r2SCAN predicts that monoclinic Ag1 Bi2 F8 (C2/m) (under 10 GPa pressure) has an a of 13.63 Å, a unit-cell edge length b of 3.673 Å, a c lattice constant of 5.602 Å, a crystallographic density D<sub>x</sub> of 8.575 g/cm3, a mean distance to the closest neighbouring atom of 2.270 Å and a shortest F–neighbor distance in the first coordination shell of 2.208 Å.
PBEsol predicts that tetragonal Ag1 Gd2 Zn1 (P4/mmm) (under biaxial strain of +1% in the (001) plane) has a lattice strain Δd/d<sub>0</sub> of the (001) planes of -1.224 %.
r2SCAN predicts that rhombohedral Cr1 O3 W1 (R-3c) has a formation energy per atom of -1.69 eV atom⁻¹.
r2SCAN gives Rh2CoPb (I4/mmm) (+4.5% shear strain between [001] and [100]) a N(E) within ~0.2 eV of E<sub>F</sub> of 0.372 states/eV per atom, a mean carrier speed at the Fermi energy of 5.821 10⁵ m/s, a spin polarization near E<sub>F</sub> of -12.04 %, a largest local spin magnetic moment μ<sub>spin</sub> of 2.111 μB, a ΔE vs. the undeformed cell of 7.817 meV atom⁻¹ and a shearing stress (τ) of 3.622 GPa.
rSCAN gives tetragonal B1 Li1 Se2 (I-42d) a calculated electronic band gap of 2.39 eV.
Experiment gives CH6N4O4 (P21/c) at ambient pressure a volume of 9.09 Å³/atom (296 K, diffraction). PET-MAD-S 1.6+D3(BJ) (machine-learned potential) gives monoclinic CH<sub>6</sub>N<sub>4</sub>O<sub>4</sub> (P2<sub>1</sub>/c) (under 6 GPa pressure) a volume of 7.2 Å³/atom.
PBEsol gives Ruddlesden–Popper Sr<sub>4</sub>V<sub>3</sub>O<sub>10</sub> (remark: not the ground state) a N(E) within ~0.4 eV of E<sub>F</sub> of 0.321 states/eV per atom, a spin polarization near E<sub>F</sub> of 19.07 % and a largest local spin magnetic moment μ<sub>spin</sub> of 0.369 μB.
LDA predicts that triclinic C<sub>10</sub>H<sub>8</sub>Br<sub>2</sub>F<sub>2</sub>Sb<sub>2</sub>Ni (P-1) has a N(E) within ~0.4 eV of E<sub>F</sub> of 0.206 states/eV per atom and a largest local spin magnetic moment μ<sub>spin</sub> of 0.000 μB.
HSE06 gives trigonal As4 Cu2 Sr3 Zn2 (P-3m1) (under biaxial strain of -1.2% in the (0001) plane) a calculated E<sub>g</sub>^dir of 0.693 eV.
AM05 gives CdZn4Se3Te2 (Cm) (remark: doubtful) a hole effective mass m<sub>h</sub>* harmonically averaged over directions of 0.232 mₑ.
MACE-MPA-0 (machine-learned potential) gives tetragonal Ge1 La1 Pd2 Sb1 (P4/nmm) a volume of 21.4 Å³/atom.
MACE-MPA-0 (machine-learned potential) gives orthorhombic Al1 Ba1 Cd2 (Cmcm) a softest optical mode frequency at q = 0 (negative if unstable) of 32.73 cm^-1.
r2SCAN+D3(BJ) gives Hf2ReS3Se3 (Cm) (-0.5% biaxial strain in the (001) plane) a volume of 21.6 Å³/atom.
MEAM (force field) predicts that Mn3CoFe6Ni6 (I4mm) has a volume of 11.6 Å³/atom.
MS0 predicts that monoclinic Ca2 Fe1 N2 (C2/m) (remark: not the ground state) has a spin polarization near E<sub>F</sub> of -53.69 % and a largest local spin magnetic moment μ<sub>spin</sub> of 1.628 μB.
In the lab, unstrained Ba1 Ni1 O3 (P63mc) shows a = 5.631, c = 4.808 Å (diffraction). PBEsol gives hexagonal Ba1 Ni1 O3 (P6<sub>3</sub>mc) (under biaxial strain of +0.75% in the (0001) plane) an a of 5.649 Å, a c lattice constant of 4.780 Å, a crystallographic density D<sub>x</sub> of 6.134 g/cm3, a mean distance to the closest neighbouring atom of 2.063 Å, a shortest Ni–neighbor distance in the first coordination shell of 1.870 Å and a maximum first-shell Ni–neighbour separation r<sub>max</sub> of 1.873 Å.